Calculations on Cs₃Ca₂Br₇ [I4/mmm] with r2SCAN+rVV10 yield a calculated bandgap of 5.03 eV.
Calculations on Au₃NbSe₄ [P4̄3m] with r2SCAN+rVV10 yield an average volume per atom of 27.0 Å^3/atom.
With DFT (r2SCAN), we obtain for Li₅Cu₂Ge₂ [P3̄m1] a formation enthalpy of -0.32 eV per atom.
Calculations on ordered K₂.₅Na₂.₅GaO₄ [Pmc2₁] (temperature: 300) with DFT (r2SCAN) yield a lattice contribution to the thermal conductivity at room temperature, maximized over direction (Boltzmann equation, r2SCAN functional) of 1.05 W m⁻¹ K⁻¹, an average LTC at room temperature excluding isotope scattering, from r2SCAN Boltzmann transport calculations of 0.95 W m⁻¹ K⁻¹, a Γ_4ph/Γ_total of heat-carrying phonons at room temperature (r2SCAN, BTE) of 17 % and a κ-weighted median phonon MFP (r2SCAN, BTE, 300 K) of 2.0 nm.
Calculations on Ba₃LuSb₂O₉ [Immm] with PBE0 yield a formation enthalpy of -2.53 eV per atom.
Calculations on Tl₂Ag₂SiS₄ [Ibam] with DD-r2SCANH with spin-orbit coupling yield a calculated bandgap of 2.47 eV.
With r2SCAN with spin-orbit coupling, we obtain for Sc₄Ge₂C [I4/mmm] a signed inversion gap at the r2SCAN level (positive if normal, negative if inverted) of -1.22 eV.
Calculations on KCl3 [C2/m] with r2SCAN+rVV10 yield a magnetization M of 0.00 μ_B/atom.
Calculations on LaSiH [Cmcm] with r2SCAN+rVV10 yield a formation enthalpy of -0.84 eV per atom.
With r2SCAN+rVV10, we obtain for Pb₂InSe₂Cl [P3m1] an average volume per atom of 29.8 Å^3/atom.
With DFT (r2SCAN), we obtain for Y2Ir [Pnma] a volumetric mass density of 8.37 g/cm³, an E_hull (compound itself excluded from the hull) of 27 meV/atom, a cohesion energy of 5.86 eV per atom and a density of states at the Fermi level of 1.00 per eV per atom.
With r2SCAN+rVV10, we obtain for NaBiS₂ [P4/nmm] a volumetric mass density of 5.15 g/cm³, an E_hull (compound itself excluded from the hull) of 73 meV/atom and a cohesion energy of 3.28 eV per atom.
Calculations on Ba₈Pd₃ [R3̄] with DFT (r2SCAN) yield a formation enthalpy of -0.33 eV per atom.
Calculations on MnOs [P4/mmm] with DFT-PBEsol yield an average volume per atom of 12.6 Å^3/atom.
Experiment gives YZn (Pm-3m) a volume of 22.90 Å³/atom (diffraction). Calculations on CsCl-type YZn with DFT-PBE yield an average volume per atom of 22.9 Å^3/atom.
Calculations on PbSb₂Te₄ [R3̄m] with DFT (r2SCAN) yield an electronic dielectric constant of 31.59.
Calculations on ZrCuSiAs-type LaZnAsO [P4/nmm] with r2SCAN with independent particles and r2SCAN's gap yield an IPA optical dielectric constant of 9.36 and a spread in the absorption edge across light polarizations of 0.63 eV.
Measurements on CsHF2 (I4/mcm) find a density of 3.86 g/cm³. With DFT (r2SCAN), we obtain for CsHF₂ [Pmn2₁] a volumetric mass density of 3.67 g/cm³, an E_hull (compound itself excluded from the hull) of 22 meV/atom and a cohesion energy of 3.58 eV per atom.
Calculations on SnBr₂Cl₄ [P1] (NM calculation) with r2SCAN+rVV10 yield an average volume per atom of 32.1 Å^3/atom.
Calculations on K3NaHfTe4 [Pnma] with hybrid DFT (HSE06) yield a calculated bandgap of 3.05 eV.
Calculations on kyawthuite (BiSbO4) [C2/c] with DFT (r2SCAN) yield an ion-clamped dielectric constant (r²SCAN) of 4.95.
Calculations on LiMgHg [P6₃/mmc] with DFT (r2SCAN) yield an average volume per atom of 18.8 Å^3/atom.
Calculations on Li₅Ir₂GaSi₂ [R3̄m] with DFT (r2SCAN) yield a volumetric mass density of 6.18 g/cm³, an E_hull (compound itself excluded from the hull) of 38 meV/atom and a density of states at the Fermi level of 0.17 per eV per atom.
Experimentally, BaSiN2 (Cmce) has an optical gap of 4.1 eV (roughly, at an unstated temperature). Calculations on BaSiN₂ [Cmce] with hybrid DFT (HSE06) yield a calculated lowest direct bandgap of 4.30 eV.